Calculated properties

## orthorhombic Pb2HfZrO6 (Pmm2, orthorhombic), lattice fixed to that of Pb2HfTiO6
HSE06 results
calculated band gap: 3.20 eV

## rhombohedral ZrRuN2 (R-3m, rhombohedral), -3% [11-20] uniaxial strain
r2SCAN results
calculated band gap: 0.49 eV

## wurtzite zinc oxide (P6_3mc, hexagonal)
PET-OMat-S (machine-learned potential) results
isotropic shear modulus μ (Hill approximation): 43.58 GPa
E_VRH: 117.0 GPa
second-order elastic constant C11: 180.7 GPa
second-order elastic constant C12: 96.84 GPa
second-order elastic constant C13: 89.96 GPa
second-order elastic constant C33: 198.6 GPa
measured: shear modulus 44.2 GPa (zincite, polycrystal, 298 K, 99% dense, ultrasonic interferometry), Young's modulus 127 GPa (ceramic, 298 K, extrapolated to zero porosity), C11 209.7 GPa (single crystal, 300 K), C12 121.1 GPa (single crystal), C13 104 GPa (zincite, single crystal, 298 K), C33 210.6 GPa (bulk)

## rhombohedral FePO3 (R3m, rhombohedral)
PBEsol results
formation energy from the elements: -1.42 eV per atom

## tetragonal PbAl2ZrO6 (I-42m, tetragonal), 5 GPa
PET-OMat-S (machine-learned potential) results
cell volume per atom: 10.4 Å³/atom

## orthorhombic SnSrZr2O6 (Cmmm, orthorhombic)
SevenNet-0+D3(BJ) (machine-learned potential) results
formation energy from the elements: -2.88 eV per atom

## rhombohedral CuZr (R-3m, rhombohedral)
PBE results
formation energy from the elements: 0.16 eV per atom

## monoclinic GeSi9C2 (Cm, monoclinic), ε_biax = -1.5% in the (010) plane
AM05 results
density of states N(E) averaged over approximately EF ± 0.4 eV: 0.114 states/eV per atom

## monoclinic In4HfGeSi2O14 (Cm, monoclinic)
WC results
remark: doubtful: it includes the strain energy of another functional's geometry
formation energy from the elements: -2.13 eV per atom

## InGa2P2As (Imm2), -2.4% uniaxial strain along [100]
GFN1-xTB (tight binding) results
cell volume per atom: 23.5 Å³/atom

## tetragonal Fe2PtPd (P4/mmm, tetragonal), ε_biax = -3% in the (100) plane
MACE-MPA-0 (machine-learned potential) results
E_strained − E_unstrained: 18.76 meV atom⁻¹
mean in-plane normal stress in the tension-positive convention: -7.623 GPa

## orthorhombic RuIrCo (Imm2, orthorhombic), -1.6% [001] uniaxial strain
PBE results
net spin moment: 0.27 Bohr magnetons per atom

## palladium ditelluride, isolated sheet
WC results
calculated band gap: 1.31 eV

## ScInSe2Te, isolated sheet
PW91 results
remark: doubtful
VBM depth below vacuum: 5.12 eV

## monoclinic PtCo (C2/m, monoclinic)
MACE-MPA-0 (machine-learned potential) results
formation energy from the elements: -0.07 eV per atom
measured: PtCo (P4/mmm): formation enthalpy -25 kJ/mol, or -0.13 eV/atom (thermochemical compilation)

## monoclinic PbZnS2 (Cm, monoclinic), ε_biax = +1.5% in the (010) plane
PBEsol results
lattice parameter along the a axis: 13.06 angstrom
b: 3.724 angstrom
lattice parameter c: 4.063 angstrom
theoretical density: 5.670 g/cm³
⟨dNN⟩: 2.407 angstrom
min. Zn–1NN distance: 2.241 angstrom

## In3BN4 (P3m1)
PBEsol results
cell volume per atom: 13.1 Å³/atom

## grattarolaite (Fe3PO7), ε_biax = -2.25% in the (0001) plane
PBEsol results
remark: not the ground state
minimum optical phonon frequency ω_min at the Γ point (imaginary modes negative): -37.23 1/cm

## hexagonal TaNb2C3 (P-6m2, hexagonal)
PBEsol results
density of states N(E) averaged over approximately EF ± 0.4 eV: 0.423 states/eV per atom

## monoclinic MoCrO6 (Pm, monoclinic)
PBE+D3(BJ) results
remark: doubtful
reciprocal of the direction-averaged inverse hole effective mass: 2.213 m_e

## WMoTe4, sheet, +2.4% biaxial strain in its plane
PBE results
conduction band minimum below the vacuum level: 4.03 eV

## Zr2SSe2Te, isolated sheet, +2% in-plane biaxial strain
PBE results
workfunction: 5.04 eV

## rhombohedral CoAg3 (R-3m, rhombohedral)
EAM (force field) results
minimum optical phonon frequency ω_min at the Γ point (imaginary modes negative): 57.78 1/cm

## tetragonal Li2PdI6 (I4/mmm, tetragonal)
r2SCAN results
cell volume per atom: 36.3 Å³/atom

## rhombohedral Al2AsSb (R3m, rhombohedral)
WC results
second-order elastic constant C13: 33.13 GPa
second-order elastic constant C33: 121.8 GPa
second-order elastic constant C44: 29.83 GPa

## trigonal CdZnTe2 (P3m1, trigonal), ε_biax = +1% in the (0001) plane
r²SCAN0 results
calculated lowest direct band-gap energy E_dir: 2.470 eV

## cubic Mn3S4 (Fd-3m, cubic), ε_biax = +2.4% in the (111) plane
MACE-MPA-0 (machine-learned potential) results
E_strained − E_unstrained: 4.269 meV atom⁻¹
mean in-plane normal stress in the tension-positive convention: 1.463 GPa

## Bi2SeTe2, isolated sheet
PBE results
VBM depth below vacuum: 5.48 eV

## monoclinic K2Pb2Se5 (C2/c, monoclinic)
HSE06@PBE results
calculated lowest direct band-gap energy E_dir: 1.826 eV

## ZrSi2N4 (R3m)
PBEsol results
remark: doubtful
reciprocal of the direction-averaged inverse hole effective mass: 1.099 m_e

## ZrWVC3 (P3m1)
PBE results
density of states N(E) averaged over approximately EF ± 0.2 eV: 0.469 states/eV per atom

## monoclinic SnGe2Si3N8 (C2/m, monoclinic)
LDA results
remark: doubtful: it includes the strain energy of another functional's geometry
formation energy from the elements: -0.66 eV per atom